Simulation summary

crystal & symmetry & case & theory & remark & result & measured \\
\hline
UAl$_{2}$ (uranium dialuminide) & Fd-3m & +1.6% uniaxial deformation along [001] & PBEsol & without LO-TO splitting & highest zone-center phonon 442 cm⁻¹ & - \\
B2 VRu & - & at 16 GPa & r²SCAN & - & lattice constant a 2.934 Å; density 9.991 g/cm³; mean distance to the nearest neighbour 2.541 Å; shortest distance from V to its first shell of neighbours 2.541 Å; longest distance from V to its first shell of neighbours 2.541 Å; change in volume -5.131 % & VRu (Pm-3m) at ambient pressure: a = 2.99 Å (diffraction) \\
Ga$_{4}$P$_{3}$As & R3m & - & r2SCAN+D3(BJ) & - & hole mass (harmonic mean over directions) 0.211 m_e & - \\
GaNbO$_{4}$ (gallium orthoniobate) & C2/m & +1.5% uniaxial deformation along [100] & HSE06 & - & theoretical band gap 5.2 eV & - \\
ZnHg$_{2}$SSe$_{2}$ & P3m1 & at 1.5 GPa & HSE06 & - & theoretical band gap 0.0 eV & - \\
NbNi$_{2}$Rh$_{3}$Al$_{2}$ & P3m1 & - & PBEsol & - & density of states within about 0.2 eV of the Fermi level 0.733 states/eV per atom & - \\
Nb$_{2}$ZrSeTe$_{5}$ & P3m1 & +1.2% equibiaxial strain in (0001) & r2SCAN+D3(BJ) & - & theoretical band gap 0.0 eV & - \\
B$_{3}$N$_{2}$As & R32 & -1.5% equibiaxial strain in (0001) & r2SCAN+rVV10 & - & strain normal to the (0001) plane 0.758 % & - \\
Zr4Ir2Co & R-3m & +1% biaxial strain in the (0001) plane & PBEsol & - & magnetic moment 0.1 μB per atom & - \\
Ca$_{4}$TeSF$_{4}$ & Cmmm & -1.2% uniaxial deformation along [010] & r²SCAN & - & lattice constant a 5.446 Å; lattice constant b 12.18 Å; lattice constant c 5.448 Å; density 3.641 g/cm³; mean distance to the nearest neighbour 2.504 Å; shortest distance from Ca to its first shell of neighbours 2.320 Å & - \\
Ru$_{2}$RhNi$_{2}$Pt$_{5}$ & R-3m & - & PBEsol & - & density of states within about 0.2 eV of the Fermi level 1.524 states/eV per atom & - \\
C$_{6}$H$_{16}$Cu$_{2}$N$_{2}$O$_{12}$ & P-1 & at 1.5 GPa & DD-RSH-CAM & - & theoretical band gap 1.4 eV & - \\
Ru$_{3}$RhPt$_{2}$ & P3m1 & - & r²SCAN & - & lattice constant a 2.717 Å; lattice constant c 13.31 Å; density 15.54 g/cm³; mean distance to the nearest neighbour 2.648 Å & - \\
Ni$_{3}$Ga$_{2}$Se$_{2}$ & R-3m & - & PBEsol & - & theoretical band gap 0.0 eV & - \\
Fe$_{5}$Co$_{5}$PtNi & Imm2 & +1% equibiaxial strain in (001) & EAM (force field) & - & energy relative to the unstrained cell 1.044 meV/atom; mean in-plane stress, positive in tension 1.487 GPa & - \\
HgWF$_{6}$ & R-3m & - & HSE06 & - & theoretical smallest direct gap 1.658 eV & - \\
Fe$_{2}$Co$_{4}$Si$_{3}$Ge & Pmm2 & -2% uniaxial deformation along [001] & r²SCAN & - & magnetic moment 0.6 μB per atom & - \\
MgPb3S2SeTe & I4mm & +0.8% uniaxial strain along [110] & HSE06 & - & theoretical band gap 1.2 eV & - \\
LiLaTe$_{2}$ & R-3m & - & r²SCAN & - & theoretical band gap 1.5 eV & - \\
MgHg$_{2}$Zn$_{3}$Te$_{6}$ & P3m1 & -3.6% biaxial strain in (10-10), no Poisson relaxation & HSE06 & - & mean distance to the nearest neighbour 2.647 Å; shortest distance from Hg to its first shell of neighbours 2.741 Å; longest distance from Hg to its first shell of neighbours 2.749 Å & - \\
MnPt$_{3}$Ni$_{4}$ & P4/mmm & -0.5% equibiaxial strain in (001) & PET-OMat-S (machine-learned potential) & not the ground state & energy relative to the unstrained cell 0.442 meV/atom; mean in-plane stress, positive in tension -1.109 GPa & - \\
MgScIr4 & F-43m & -1% uniaxial strain along [111] & PET-OMat-S (machine-learned potential) & - & volume 17 Å³ per atom & - \\
Sr3Cr2O8 & R-3m & +1.5% uniaxial strain along [0001] & HSE06 & - & theoretical band gap 0.0 eV & - \\
BiSeI (bismuth selenide iodide) & P2$_{1}$/m & - & RPA@r2SCAN & - & formation energy -0.5 eV per atom & BiSeI (Pnma): formation enthalpy -102.4 kJ/mol, or -0.3538 eV/atom (powder, 298 K, EMF with an ionic-liquid electrolyte) \\